{"compound": "Rb2MnBr5", "space_group": "P4/mmm", "method": "r²SCAN+U", "average volume per atom [Å³ per atom]": 35.5}
{"compound": "Mn3FeS4", "space_group": "I-42m", "method": "r²SCAN", "average volume per atom [Å³ per atom]": 20.7}
{"compound": "KMn3O4", "space_group": "I-4", "method": "r²SCAN+U", "average volume per atom [Å³ per atom]": 13.6}
{"compound": "CrBrCl", "space_group": "Pmn21", "method": "r²SCAN+rVV10", "average volume per atom [Å³ per atom]": 24.2}
{"compound": "BaTl2", "space_group": "Imma", "method": "r²SCAN", "average volume per atom [Å³ per atom]": 34.3}
{"compound": "CsKTc2N4", "space_group": "I-4", "method": "r²SCAN", "average volume per atom [Å³ per atom]": 19.0}
{"compound": "GdMgTl", "space_group": "P63/mmc", "method": "GGA-PBE", "average volume per atom [Å³ per atom]": 26.2}
{"compound": "Ti4Co4Si7", "space_group": "I4/mmm", "method": "r²SCAN", "average volume per atom [Å³ per atom]": 12.6}
{"compound": "Na2CoAlO4", "space_group": "C2/m", "method": "r²SCAN+U", "average volume per atom [Å³ per atom]": 9.3}
{"compound": "Cs3Co2Fe2O8", "space_group": "P-4", "method": "r²SCAN+rVV10", "average volume per atom [Å³ per atom]": 18.7}
{"compound": "DyCo3B2", "space_group": "P6/mmm", "experimental value": "volume 11.13 Å³/atom (diffraction)", "method": "GGA-PBE", "average volume per atom [Å³ per atom]": 10.9}
{"compound": "KC2O3F3", "space_group": "Cm", "method": "PBE0", "average volume per atom [Å³ per atom]": 19.6}